First-principles data

Sr3BN3 in P4/mmm
functional: HSE06
volume: 17.6 Å³ per atom

MgSi in Pnma
functional: PBEsol
volume: 18.7 Å³ per atom

hexagonal ZrP
functional: LDA
volume: 17.9 Å³ per atom
lab value: ZrP (Fm-3m): volume 18.30 Å³/atom (diffraction)

Cu2In2SSe2Te in C2, #5
functional: PET-MAD-S 1.6 (machine-learned potential)
volume: 25.0 Å³ per atom

Cd$_2$InBiO$_6$ in R3, No. 146
functional: vdW-DF-cx
volume: 13.8 Å³ per atom

MgTi2O4 in Fd-3m, +3% biaxial strain in the (110) plane
functional: PBEsol
volume: 11.0 Å³ per atom

La$_2$AlSi in Pmc2$_1$, No. 26
functional: r²SCAN+SOC
volume: 27.6 Å³ per atom

SrPdCl6 in R-3
functional: PBEsol
volume: 25.0 Å³ per atom

Mn$_2$GeTe$_4$ in I$\bar{4}$2m, No. 121
functional: PBEsol
volume: 29.6 Å³ per atom

Pd$_3$Ag in Cmmm, No. 65
functional: r²SCAN+D3(BJ)-ATM
volume: 15.3 Å³ per atom

MgPb2Sn2Te5 in Imm2
functional: SevenNet-l3i5 (machine-learned potential)
volume: 32.8 Å³ per atom

InAl3P2As2 in Cm
functional: PBEsol
volume: 22.8 Å³ per atom

BaO$_3$ in Aea2, No. 41
functional: optB88-vdW
volume: 17.1 Å³ per atom

RbNa$_2$Sc$_3$Se$_6$ in Cm, No. 8
functional: rMS-RPBEl
volume: 26.2 Å³ per atom

YScAs2 in R-3m
functional: PET-OMAD-S (machine-learned potential)
volume: 21.7 Å³ per atom

SrMgIrGa in R3m, No. 160
functional: HSE12
volume: 23.7 Å³ per atom

Sn2CGe in R3m
functional: PET-OMAD-S (machine-learned potential)
volume: 21.5 Å³ per atom

Cu$_2$InGaSe$_2$S$_2$ in Fmm2, No. 42
functional: PET-OMat-S (machine-learned potential)
volume: 22.1 Å³ per atom

Mn7Pd in Im-3m
functional: r2SCAN
volume: 15.6 Å³ per atom

Ag$_2$GaBO$_4$ in I$\bar{4}$, No. 82
functional: MACE-MPA-0+D3(BJ) (machine-learned potential)
volume: 11.4 Å³ per atom

FeSnF$_6$ in R$\bar{3}$, No. 148
functional: PET-OMat-S (machine-learned potential)
volume: 15.1 Å³ per atom
lab value: volume 14.09 Å³/atom (diffraction)

Ag$_2$Cu in P6$_3$/mmc, No. 194
functional: r2SCAN
volume: 15.5 Å³ per atom

Ga$_3$SbNAs$_3$ in Amm2, No. 38
functional: r2SCAN
volume: 21.4 Å³ per atom

Sn$_3$Ge$_2$C in I$\bar{4}$m2, No. 119, under uniaxial strain of +2% in the [001] direction
functional: PBEsol
volume: 24.0 Å³ per atom